At the EAM (force field) level, Pt4AuCu (P4/mmm, No. 123) (remark: without LO-TO splitting) shows a highest-frequency Γ mode without LO–TO splitting of 217 cm^-1.

According to AM05, Bi2ZrO5 (Cmc21) has a calculated bandgap energy of 2.71 eV.

According to r2SCAN, ordered Sn0.75Ge0.25O2 (Immm, No. 71) has a static k value of 12.5.

According to PBEsol, InNbS4 (P2/c) (remark: doubtful: differences from other cells or methods may come from unequal k-meshes, smearings or other settings) has a maximum zone-centre vibrational frequency of the computational cell of 381.5 cm^-1.

According to HSE06, Hf2WC3 (P-3m1, No. 164) has a calculated bandgap energy of 0.00 eV.

At the HSE12s level, indium vanadate-V ((100) biaxial strain, ε∥ = +1.5%, ε⊥ = 0) shows a calculated bandgap energy of 3.23 eV.

According to HSE06, MgSnHg2S4 (I-42m, No. 121) has a formation enthalpy of -0.51 eV per atom.

According to r2SCAN+D3(BJ), ordered HfSe0.75S1.25 (P3m1, No. 156) has a lowest optical phonon frequency at Γ (imaginary shown as negative) of 59.49 cm^-1.

At the PBEsol level, SrCoF6 (R-3m, No. 166) (uniaxial strain ε = +2.25% along [1-100]) (remark: doubtful) shows a strain energy of 0.825 meV/atom and a uniaxial stress (+ tensile, − compressive) of 0.816 GPa.

According to PBEsol, AgZnInS3 (Cm) has a formation enthalpy of -0.55 eV per atom.

At the r2SCAN level, ZrCuAl (P-6m2, No. 187) shows a phonon-limited basal-plane resistivity at room temperature of 35.93 uOhm cm, a c-axis ρe-ph at room temperature of 89.97 uOhm cm, an EPC constant λ of 0.261 and an electron mean free path (EMFP) at room temperature of 7.108 nm.

At the mBEEF level, Hg2CdTe3 (Imm2, No. 44) (same cell size and shape as Hg2ZnTe3) shows a calculated bandgap energy of 0.00 eV.

At the HSE06 level, Zr3Bi2 (R-3m, No. 166) (same cell size and shape as Ti3Bi2) shows a calculated bandgap energy of 0.00 eV.

At the vdW-DF-C09 level, BaSr3O3 (R3m) shows a cell volume per atom of 26.6 Å³ per atom.

At the PBEsol level, Au5Al (Cmmm) shows a cell volume per atom of 16.6 Å³ per atom.

At the PBEsol level, La2Pd2O5 (P42/m, No. 84) ([001], [110] shear strain component = +4.5%) (remark: without LO-TO splitting) shows a highest-frequency Γ mode without LO–TO splitting of 559 cm^-1.

Measurements on S (Fddd) find a band gap of 2.6 eV (300 K). At the HSE06+D3 level, sulfur (S) (C2221, No. 20) shows a calculated bandgap energy of 2.90 eV.

At the PBEsol level, NaAlSe2 (R-3m) shows a long-wavelength refractive index n∞ averaged over polarisation directions of 2.554 and a refractive index difference ne − no of -0.349.

According to HSE06, Ba2Cu2HfSeS4 (C2/m, No. 12) (remark: doubtful: it includes the strain energy of another functional's geometry) has a formation energy referenced to the C2/m phases of Ba2Cu2HfS5 and Ba2Cu2HfSe5 of 9.232 meV/atom.

Experiment gives IrGa (Pm-3m) a volume of 13.55 Å³/atom (diffraction). According to PBEsol, IrGa (P63/mmc, No. 194) has a cell volume per atom of 15.5 Å³ per atom.

According to PBE0, Li4Al4SiGe3 (P-43m, No. 215) has a calculated bandgap energy of 0.98 eV.

According to OFR2, V (Fddd) has a density of states N(E) averaged over approximately EF ± 0.2 eV of 1.300 states/eV per atom and an average electron speed at the Fermi level of 3.862 10⁵ m/s.

At the r2SCAN level, Zr3SnO8 (Cm, No. 8) shows a maximum zone-centre vibrational frequency of the computational cell of 837.6 cm^-1 and a formation energy referenced to the C2/m phases of SnO2 and ZrO2 of -2.214 meV/atom.

At the PBEsol level, Ca5VO6 (C2/m, No. 12) (remark: not the ground state) shows a cell volume per atom of 12.7 Å³ per atom.